Simulation summary

Within MACE-MPA-0 (machine-learned potential), orthorhombic Ta2W2CN3 (Pmm2, no. 25) is found to have an average volume per atom of 10.5 Å³ per atom.

Within PET-OMat-S (machine-learned potential), BePb2Sn3Te6 (C2/m) is found to have an average volume per atom of 32.5 Å³ per atom.

orthorhombic AlCoCuNi (Pmmm, no. 47) was studied in r2SCAN meta-GGA, where its average volume per atom equals 11.3 Å³ per atom.

When PdF4 (Fdd2) is measured, the volume is 12.57 Å³/atom (diffraction). Within PET-MAD-S 1.6 (machine-learned potential), orthorhombic PdF4 (Fdd2, no. 43) (remark: doubtful) is found to have an average volume per atom of 12.7 Å³ per atom.

Within PET-MAD-S 1.6 (machine-learned potential), monoclinic AlGaNb2O8 (Cm, no. 8) is found to have an average volume per atom of 12.1 Å³ per atom.

Within GGA-PBEsol, orthorhombic GaAl2As3 (Imm2, no. 44) (at 2 GPa) is found to have an average volume per atom of 22.4 Å³ per atom.

monoclinic InSbSeTe2 (C2/m, no. 12) was studied in MACE-MPA-0+D3(BJ) (machine-learned potential), where its average volume per atom equals 29.7 Å³ per atom.

cubic HfScZn2 (Fm-3m, no. 225) was studied in GGA-PBEsol, where its average volume per atom equals 17.6 Å³ per atom.

Within B1WC, cubic AlVO4 (F-43m, no. 216) is found to have an average volume per atom of 20.7 Å³ per atom.

Within r2SCAN meta-GGA, tetragonal Cs2Rb2OIBr (I4mm, no. 107) is found to have an average volume per atom of 41.5 Å³ per atom.

InAlB2Sb2P2 (Pmm2) was studied in HSE06 hybrid DFT, where its average volume per atom equals 19.7 Å³ per atom.

tetragonal ZnSnP2 (P-4m2, no. 115) was studied in PET-MAD-S 1.6 (machine-learned potential), where its average volume per atom equals 22.7 Å³ per atom.

Experimentally, KMgSb (P4/nmm) has a volume of 31.65 Å³/atom (diffraction). Within WC, hexagonal KMgSb (P63/mmc, no. 194) is found to have an average volume per atom of 33.7 Å³ per atom.

Experiment gives Sn (I41/amd) a volume of 27.05 Å³/atom (diffraction). Within DFT-LDA, orthorhombic Sn (Cmce, no. 64) is found to have an average volume per atom of 26.3 Å³ per atom.

orthorhombic Y2Au2Zn (Cmmm, no. 65) was studied in HSE06 hybrid DFT, where its average volume per atom equals 22.8 Å³ per atom.

tetragonal AgCuAl2Se4 (I-42m, no. 121) was studied in PET-MAD-S 1.6+D3(BJ) (machine-learned potential), where its average volume per atom equals 22.6 Å³ per atom.